{"formula": "NbFeB", "sg": "P-62m", "xc": "GGA-PBEsol", "volume [Å³/atom]": 10.7, "lab value": "volume 11.22 Å³/atom (diffraction)"}
{"formula": "PbBr2", "sg": "P-62m", "xc": "r2SCAN+rVV10", "volume [Å³/atom]": 29.0, "lab value": "PbBr2 (Pnma): volume 30.34 Å³/atom (diffraction)"}
{"formula": "tetragonal lithium calcium phosphide LiCaP", "sg": "P4/nmm, tetragonal", "xc": "r2SCAN+rVV10", "volume [Å³/atom]": 19.0}
{"formula": "LuPtSi", "sg": "Pnma", "xc": "r²SCAN", "volume [Å³/atom]": 17.7}
{"formula": "orthorhombic TlOH", "sg": "Pnma, orthorhombic", "xc": "HSE06+D3", "volume [Å³/atom]": 17.0}
{"formula": "tetragonal intermetallic LiMgGaSn", "sg": "P4mm, tetragonal", "xc": "r²SCAN", "volume [Å³/atom]": 19.8}
{"formula": "MoPdPt", "sg": "Imm2", "xc": "r²SCAN", "volume [Å³/atom]": 14.9}
{"formula": "rhombohedral titanium nickel ruthenium phosphide Ti3Ni16Ru4P6", "sg": "R3m, rhombohedral", "xc": "r²SCAN", "volume [Å³/atom]": 11.8}
{"formula": "monoclinic calcium tungsten oxide CaWO4", "sg": "P2/c, monoclinic", "xc": "r2SCAN+rVV10", "volume [Å³/atom]": 12.5, "lab value": "CaWO4 (I41/a): volume 13.04 Å³/atom (298 K, diffraction)"}
{"formula": "orthorhombic intermetallic ScZr3Ni2", "sg": "Pmc21, orthorhombic", "xc": "r²SCAN", "volume [Å³/atom]": 18.8}
{"formula": "monoclinic potassium zirconium titanium oxide K6ZrTi2O9", "sg": "Cm, monoclinic", "xc": "r²SCAN", "volume [Å³/atom]": 16.5}
{"formula": "Na3AgS2", "sg": "Ibam", "xc": "rev-vdW-DF2", "volume [Å³/atom]": 23.1, "lab value": "volume 23.06 Å³/atom (diffraction)"}
{"formula": "KIr2P2", "sg": "I4/mmm", "xc": "r²SCAN", "volume [Å³/atom]": 20.3}
{"formula": "hexagonal intermetallic Ni3In2Bi", "sg": "P6/mmm, hexagonal", "xc": "r²SCAN", "volume [Å³/atom]": 17.6}
{"formula": "CaAu2O4", "sg": "I41/a", "xc": "r²SCAN", "volume [Å³/atom]": 13.0, "lab value": "volume 12.86 Å³/atom (diffraction)"}
{"formula": "orthorhombic potassium lithium gold sulfide K2LiAuS2", "sg": "Cccm, orthorhombic", "xc": "r2SCAN+rVV10", "volume [Å³/atom]": 24.7}
{"formula": "rhombohedral iridium sulfide Ir3S8", "sg": "R-3, rhombohedral", "xc": "r²SCAN", "volume [Å³/atom]": 16.7}
{"formula": "InGa3Se4", "sg": "Pm", "xc": "r2SCAN+rVV10", "volume [Å³/atom]": 25.7}
{"formula": "triclinic KH2ClF6", "sg": "P-1, triclinic", "xc": "HSE", "volume [Å³/atom]": 15.4}
{"formula": "hexagonal scandium rhodium germanide ScRh3Ge2", "sg": "P6/mmm, hexagonal", "xc": "r²SCAN", "volume [Å³/atom]": 16.2}
{"formula": "α-quartz GeO2", "sg": "P3121", "xc": "r²SCAN", "volume [Å³/atom]": 13.6, "lab value": "volume 13.54 Å³/atom (298 K, diffraction)"}
{"formula": "orthorhombic barium iron gold oxide Ba2FeAuO5", "sg": "Pmmm, orthorhombic", "xc": "r²SCAN", "volume [Å³/atom]": 14.5}
{"formula": "La2PBr2", "sg": "P-3m1", "xc": "r2SCAN+rVV10", "volume [Å³/atom]": 31.4}
{"formula": "rhombohedral thallium nickel sulfide TlNi2S3", "sg": "R-3m, rhombohedral", "xc": "r2SCAN+rVV10", "volume [Å³/atom]": 18.9}
{"formula": "La2Ni2I", "sg": "Ama2", "xc": "r²SCAN", "volume [Å³/atom]": 26.4}
{"formula": "NaSbBr2F2", "sg": "P-1", "xc": "r²SCAN", "volume [Å³/atom]": 22.7}
{"formula": "Li3AgSe2", "sg": "Ibam", "xc": "HSE", "volume [Å³/atom]": 19.8}
{"formula": "hexagonal yttrium rhodium telluride YRhTe", "sg": "P63mc, hexagonal", "xc": "optB86b-vdW", "volume [Å³/atom]": 21.6}
{"formula": "Cs2Se2", "sg": "Immm", "xc": "r2SCAN+rVV10", "volume [Å³/atom]": 47.0}
{"formula": "orthorhombic cesium copper selenide CsCuSe", "sg": "Cmcm, orthorhombic", "xc": "GGA-PBEsol", "volume [Å³/atom]": 35.2}
{"formula": "Cu2Si3P5", "sg": "I-4m2", "xc": "r²SCAN", "volume [Å³/atom]": 17.8}
{"formula": "orthorhombic intermetallic LiSr2Pd2", "sg": "Immm, orthorhombic", "xc": "r²SCAN", "volume [Å³/atom]": 24.5}